First-principles data

[DFT-LDA] ordered Cd0.5Zn0.5Te in R-3m: atomic volume = 24 A^3/atom
[PBE+D3(BJ)] Nb2WMoS8 in Pmm2, +1% biaxial strain in the (010) plane: atomic volume = 18 A^3/atom
[r2SCAN meta-GGA] Ni2B in I4/mcm: atomic volume = 9 A^3/atom; vs expt.: volume = 8.82 Å³/atom (diffraction)
[PET-OMat-S (machine-learned potential)] Co2Cu3Al2 in R3m, -1% biaxial strain in the (0001) plane: atomic volume = 12 A^3/atom
[DFT (PBEsol)] WMo3Ru12 in Pmm2, -3% uniaxial strain along [001]: atomic volume = 14 A^3/atom
[PET-MAD-S 1.6 (machine-learned potential)] Ta2NbWRu4 in P4mm, at 4 GPa: atomic volume = 15 A^3/atom
[MACE-MPA-0 (machine-learned potential)] ReZn in Pm-3m: atomic volume = 14 A^3/atom
[DFT (PBE)] Ge5C3 in P3m1: atomic volume = 15 A^3/atom
[PBEsol+D3] As2Te3 in C2/m, +1.6% uniaxial strain along [100]: atomic volume = 28 A^3/atom; vs expt.: unstrained As2Te3 (C2/m): volume = 28.45 Å³/atom (diffraction)
[DFT (PBEsol)] CdMnTe2 in Cm: atomic volume = 31 A^3/atom
[PBE+D3(BJ)] LiInBr2I2 in P2/m, +2% biaxial strain in the (100) plane: atomic volume = 32 A^3/atom
[PET-MAD-S 1.6 (machine-learned potential)] LaB2 in P6/mmm: atomic volume = 14 A^3/atom
[MACE-MPA-0 (machine-learned potential)] Pb2ZrSnS6 in Cm (remark: doubtful: it relaxed to a cell whose proportions differ from the given one's by over 8%): atomic volume = 28 A^3/atom
[DFT-LDA] ordered MoSe0.25Te1.75 in P3m1, +1.5% biaxial strain in the (0001) plane: atomic volume = 24 A^3/atom
[PET-OMat-S (machine-learned potential)] MnRu in Amm2: atomic volume = 12 A^3/atom
[DFT (PBEsol)] AuCu2I3 in P3m1, +1.2% uniaxial strain along [11-20]: atomic volume = 29 A^3/atom
[DFT-LDA] ordered Ga0.5Al0.5Sb in Cm, -0.8% uniaxial strain along [001]: atomic volume = 28 A^3/atom
[vdW-DF-cx] AuAlNCl in R3m: atomic volume = 19 A^3/atom
[PET-OMAD-S (machine-learned potential)] Au2CuSn3 in Cmc21, +1% biaxial strain in the (001) plane: atomic volume = 21 A^3/atom
[DFT (PBEsol)] Sr2HfSnO6 in P4/mmm: atomic volume = 14 A^3/atom
[SevenNet-l3i5 (machine-learned potential)] Ca3WO6 in P21/c, +0.8% biaxial strain in the (001) plane: atomic volume = 13 A^3/atom; vs expt.: unstrained Ca3WO6 (P21/c): volume = 12.91 Å³/atom (diffraction)
[GFN1-xTB (tight binding)] ordered Si1.5Ge0.5C in P3m1, at 8 GPa (remark: doubtful: it relaxed to a cell whose proportions differ from the given one's by over 8%): atomic volume = 14 A^3/atom
[DFT (PBEsol)] ordered In0.5Sc0.5N in P3m1, +2% biaxial strain in the (0001) plane: atomic volume = 15 A^3/atom
[PET-MAD-S 1.6 (machine-learned potential)] ordered TlCl0.5Br0.5 in Amm2: atomic volume = 33 A^3/atom
[r2SCAN+D3(BJ)] Al3InP4 in P-43m: atomic volume = 21 A^3/atom
[r2SCAN meta-GGA] Pt: atomic volume = 15 A^3/atom; vs expt.: volume = 15.08 Å³/atom (diffraction)
[PET-MAD-S 1.6+D3(BJ) (machine-learned potential)] ordered AlP0.5Sb0.5 in R3m, -1% uniaxial strain along [0001]: atomic volume = 24 A^3/atom
[DFT (PBE)] MnNi3 in P4/mmm: atomic volume = 11 A^3/atom; vs expt.: MnNi3 (Pm-3m): volume = 11.60 Å³/atom (diffraction)
[DFT (PBEsol)] ordered InAs0.5Sb0.5 in Pmm2: atomic volume = 31 A^3/atom
[PBE+D3(BJ)] Bi2S in P-3m1: atomic volume = 28 A^3/atom
[PET-OMat-S (machine-learned potential)] Ta2VC3 in Immm: atomic volume = 11 A^3/atom
[r2SCAN meta-GGA] SbO in Pm-3m: atomic volume = 17 A^3/atom